Computed values

According to HSE06, a (100)-oriented Ag2GaBS4 surface [I-4, No. 82] (d_slab = 13.7 Å) has a surface energy γ of 0.7 J/m2. At the HSE03 level, a (10-11)-oriented Rh2Pd3 surface [R-3m, No. 166] (d_slab = 9.4 Å) (remark: doubtful: it includes the strain energy of another functional's geometry) shows a surface energy γ of 1.8 J/m2. At the r2SCAN level, NiCuF6 [R-3, No. 148] (remark: doubtful) shows an a-axis length of 4.815 angstrom, a lattice constant c of 12.96 angstrom, a mass per unit volume of 4.522 g/cm^3, a mean NN distance of 1.836 angstrom and a closest atom–atom distance of 1.824 angstrom. According to r2SCAN, a (100)-cut slab of SrMg2PtGa (with a thickness of about 9 Å) has a near-Fermi-level density of states (DOS, window half-width ≈ 0.2 eV) of 0.524 states/eV per atom. At the r2SCAN+rVV10 level, α-NiMoO4 shows a maximum site-projected spin moment of 1.656 Bohr magnetons. In the lab, it shows an ordered moment of 1.62 μB (for Ni, 1.5 K, neutron powder diffraction). At the OFR2 level, vanadium on the zirconium site in Zr2FePd9 [P4/mmm, No. 123] (1 in every 4 substituted) (remark: doubtful: it includes the strain energy of another functional's geometry) shows a substitution energy E_sub of 2.4 eV. At the HSE06 level, ScGe2 [Fddd, No. 70] shows a near-Fermi-level density of states (DOS, window half-width ≈ 0.4 eV) of 0.343 states/eV per atom. According to DSH, indium on the gallium site in NiGaAlO4 [Imma, No. 74] (1 in every 4 substituted) (remark: not the ground state) has a calculated largest gap near EF of 4.774 eV, a calculated occupied-unoccupied gap of 4.774 eV, a net spin magnetisation per cell of 8 Bohr magnetons and a maximum site-projected spin moment of 1.790 Bohr magnetons. According to HSE06, the (010) surface of FrPbBi [Imm2] (7.2 Å film) has a calculated bandgap energy of 1.3 eV. At the BEEF-vdW level, a (100)-oriented LiCe2O3H surface [Immm, No. 71] (d_slab = 3.4 Å) shows a near-Fermi-level density of states (DOS, window half-width ≈ 0.2 eV) of 1.129 states/eV per atom, a DOS spin polarization near EF of 81.33 % and a maximum site-projected spin moment of 0.896 Bohr magnetons. According to r2SCAN+D3(BJ), Rb4SSe [P4/mmm, No. 123] has an electron effective mass m* of 0.34 m_0. At the HISS+SOC level, a (100)-oriented Hg5S3Se2 surface [C2, No. 5] (d_slab = 4.7 Å) shows an ionization potential (IP) of 6.7 eV. According to HSE06, the (11-20) surface of hexagonal perovskite RbCoCl3 [P63/mmc] (13.8 Å film) has a maximum site-projected spin moment of 2.713 Bohr magnetons. At the OFR2 level, hafnium on the zirconium site (13-fold site) in Zr4MoIn3 [P4/mmm, No. 123] (1 in every 16 substituted) shows a near-Fermi-level density of states (DOS, window half-width ≈ 0.4 eV) of 0.646 states/eV per atom. At the HSE06 level, silver on the tantalum site (3-fold site) in ε-TaN [P-62m, No. 189] (1 in every 18 substituted) shows a near-Fermi-level density of states (DOS, window half-width ≈ 0.4 eV) of 0.156 states/eV per atom. At the r2SCANh level, HfSn2GeO8 [Cm, No. 8] shows a calculated largest gap near EF of 4.044 eV and a calculated occupied-unoccupied gap of 4.044 eV.